Compound, Space group, Case, Functional, Result, expt.
CuNi5, "P4/mmm, no. 123", -, DFT-PBEsol, atomic volume 11 Å³/atom, -
ordered ZnSe0.8Te0.2, "R3m, no. 160", -, r²SCAN-L, atomic volume 24 Å³/atom, -
Ca2C, Fm-3m, -, DFT (LDA), lowest optical phonon frequency at Γ (imaginary shown as negative) 215.8 cm-1, -
alpha2-AlTi3, -, -, PET-OMAD-S (machine-learned potential), elastic stiffness constant C11 -842.8 GPa; elastic stiffness constant C12 1099 GPa; elastic stiffness constant C13 72.18 GPa; elastic stiffness constant C33 187.7 GPa; elastic stiffness constant C44 6.62 GPa, "C11 = 183.2 GPa (single crystal, rectangular parallelepiped resonance), C12 = 87.8 GPa, C13 = 62.6 GPa (single crystal, rectangular parallelepiped resonance), C33 = 218.7 GPa, C44 = 64.1 GPa (single crystal, rectangular parallelepiped resonance)"
V6C3N, "R3, no. 146", constrained to the Ta6C3N lattice, PBEsol+DMFT, max. long-lived d moment (PM state) 0.347 Bohr magnetons; largest instantaneous d-shell magnetic moment 1.903 Bohr magnetons; quasi-particle mass in units of the bare band mass 1.457, -
Al2Se5, "C2/m, no. 12", uniaxial strain ∥ [010]: -1%, DFT (LDA), atomic volume 24 Å³/atom, -
Si3CO8, "C2, no. 5", -, SevenNet-0 (machine-learned potential), atomic volume 15 Å³/atom, -
GaKSe2, "C2/c, no. 15", +2.4% biaxial (001) strain at constant perpendicular cell length, r²SCANh, computed smallest valence-to-conduction band gap at the same k-point 3.490 eV, -